Calculated properties

According to GW (G0W0@r2SCAN), tetragonal LiNaK2Se2 (space group P-4m2) has a calculated electronic band gap of 4.20 eV. At the optB88-vdW level, rhombohedral ordered In1.5Ga0.5Te3 (space group R3) shows a calculated electronic band gap of 0.00 eV. At the DFT-HSE06 level, tetragonal Ni2ZrSr (space group P4/mmm) shows a calculated electronic band gap of 0.00 eV. According to HISS+SOC, white tin (Sn) has a calculated electronic band gap of 0.00 eV. Measurements on it find a band gap of 0 eV (a metal, no gap).